First-principles data

Sr4Ni3C5 in C2/m, no spin | DFT (r2SCAN) | formation energy: -0.19 eV per atom
CrIrRu2 in Cmcm | DFT (r2SCAN) | total magnetic moment per atom: 0.20 Bohr magnetons per atom
LiMnSe2 in I4_1/amd | DFT (r2SCAN) | average volume per atom: 19.0 Å^3/atom
IrSiTa in Pnma | DFT (r2SCAN) | average volume per atom: 14.7 Å^3/atom; vs measured: volume 14.64 Å³/atom (diffraction)
I2Sr(1 0 0) surface in Pbca | r²SCAN+rVV10 | surface energy σ: 0.30 J m-2
As2Au2BaO8 in P-1 | DFT (r2SCAN) | mass density: 6.41 g/cm3 | E_compound − E_competing phases: 52 meV per atom | E_coh per atom: 4.18 eV per atom
MnGa2Si3 in Cmmm | DFT (r2SCAN) | mass density: 4.37 g/cm3 | E_compound − E_competing phases: 69 meV per atom | E_coh per atom: 3.87 eV per atom | density of states at the Fermi level: 0.23 per eV per atom
B2MgO4 in Pccn | diffusion Monte Carlo on cohesion (with LDA's fixed nodes, against r²SCAN) | ΔE_coh (DMC − DFT): -0.04 eV per atom
BrCrS in Pmmn | r²SCAN+rVV10 | formation energy: -1.07 eV per atom
HoSnTi3 in Pmma | DFT (r2SCAN) | mass density: 6.70 g/cm3 | E_compound − E_competing phases: 20 meV per atom | density of states at the Fermi level: 0.71 per eV per atom
Al2Co5Fe2Li5O14 in P2/m | r²SCAN+U | average volume per atom: 8.8 Å^3/atom
HgO6Sc2Si in P-1 | r²SCAN+rVV10 | average volume per atom: 11.9 Å^3/atom
HoVO4 in I41/amd | DFT (r2SCAN) | mass density: 5.92 g/cm3 | E_compound − E_competing phases: -193 meV per atom
Gd3O6Ti in P2_1/c | r²SCAN+U | average volume per atom: 13.3 Å^3/atom
RuOI2 in Immm | the learned potential PET-MAD, at its own relaxed structure and not DFT's | volume after relaxation with a machine learning potential: 25.49 Å^3/atom | formation energy ΔE_f with structures relaxed and evaluated by a machine-learned interatomic potential: -0.471 eV per atom | machine-learned force field energy above the hull of competing phases at MLFF-optimised geometries: 43 meV per atom
C8HS in P1 | r²SCAN+rVV10 | total magnetic moment per atom: 0.00 Bohr magnetons per atom
chalcopyrite CuInSe2 in I-42d | r²SCAN+rVV10 | bulk modulus: 65 GPa; vs measured: bulk modulus 53.6 GPa (chalcopyrite)
AsMn2Pb in P-3m1 | DFT (r2SCAN) | maximum magnetic moment on an individual atom: 4.10 μ_B | magnetisation μ_0M: 0.00 T | abs(P(E_F)): 0.00 % | energy gain of the FM state over the most stable alternative spin configuration: -276.3 meV per magnetic atom
Sr2GeO3 in Pbcn | DFT (r2SCAN) | total magnetic moment per atom: 0.00 Bohr magnetons per atom
Ho2(SO4)3 in C2 | r²SCAN+rVV10 | formation energy: -2.26 eV per atom
Ca2LiMn2P3 in Cmcm | DFT (r2SCAN) | mass density: 3.11 g/cm3 | E_coh per atom: 3.79 eV per atom
AsGaSZn in R3m | hybrid DFT (HSE06) | average volume per atom: 21.6 Å^3/atom
Nb7S14Ti2 in Cmcm | DFT (r2SCAN) | bulk modulus: 87 GPa
CoMnSi2Y in I-4m2 | DFT (r2SCAN) | mass density: 5.59 g/cm3 | E_coh per atom: 4.96 eV per atom | density of states at the Fermi level: 0.52 per eV per atom